Computed values

Crystal  Space group  System  Functional  Result  experiment
β′-AgZn  Pm-3m  -  GGA-PBE  volume 16.3 Å³ per atom  volume = 15.72 Å³/atom (diffraction)
magnesium bismuth titanium oxide MgBi2TiO6  R-3  (0001) plane strained biaxially by +1.5%  vdW-DF  calculated band gap 2.30 eV  -